First-principles data

TiNi3Al2 (#123) / PET-OMat-S (machine-learned potential) / bulk modulus B_0 155 GPa
Nb6PdPt (#200) / DFT (PBEsol) / bulk modulus B_0 215 GPa
Cs4Na3LiSe4 (#121) / DFT (PBEsol) / bulk modulus B_0 20 GPa
YIr (#194) / hybrid DFT (HSE06) (remark: doubtful: it relaxed to a cell whose proportions differ from the given one's by over 8%) / bulk modulus B_0 115 GPa
MgCd2HgS4 (#38) / DFT (PBEsol) / bulk modulus B_0 60 GPa
KCu2As2 (#139) / DFT (PBEsol) / bulk modulus B_0 69 GPa
Zr5Ta (P-62m) / hybrid DFT (HSE06) (remark: doubtful: the cell is unstable against strain in DFT) / bulk modulus B_0 111 GPa
LaHfNi2Ge2 (P-3m1) / DFT (PBEsol) / bulk modulus B_0 121 GPa
Sr2MgZnN (#123) / MACE-MPA-0 (machine-learned potential) / bulk modulus B_0 39 GPa
Ca2Sb2O7 (#12) / DFT (PBEsol) / bulk modulus B_0 85 GPa [expt.: Ca2Sb2O7 (Imma): bulk modulus = 154.6 GPa (295 K, high-pressure X-ray diffraction to 9.23 GPa)]
Sc3OsRuAu (#139) / hybrid DFT (HSE06) / bulk modulus B_0 145 GPa
Mg4PdIn (I422) / DFT (PBEsol) / bulk modulus B_0 58 GPa
YNb2Ge2 (#139) / hybrid DFT (HSE06) / bulk modulus B_0 132 GPa
Rb2KTlI4 (#10) / DFT (PBEsol) / bulk modulus B_0 13 GPa
Ag2ICl (#123) / DFT (PBEsol) / bulk modulus B_0 51 GPa
InPS2Se2 (#1) / PET-MAD-S 1.6 (machine-learned potential) / bulk modulus B_0 21 GPa
Rb3AuI4 (#65) / PET-OMat-S (machine-learned potential) (remark: doubtful: it relaxed to a cell whose proportions differ from the given one's by over 8%) / bulk modulus B_0 5 GPa
Ni2CuGa4 (#139) / hybrid DFT (HSE06) / bulk modulus B_0 130 GPa
LaCuPdIn (#160) / PET-OMat-S (machine-learned potential) / bulk modulus B_0 65 GPa
Cd4PbS3Se2 (#44) / PET-OMat-S+D3(BJ) (machine-learned potential) / bulk modulus B_0 43 GPa
TiRhPt (#44) / PET-OMAD-S (machine-learned potential) / bulk modulus B_0 223 GPa
Sn5Se7 (#12) / DFT (r2SCAN) / bulk modulus B_0 26 GPa
Mg3PtAl3Ge2 (#189) / hybrid DFT (HSE06) / bulk modulus B_0 88 GPa
CaGa2SiN4 (#121) / DFT (PBEsol) / bulk modulus B_0 152 GPa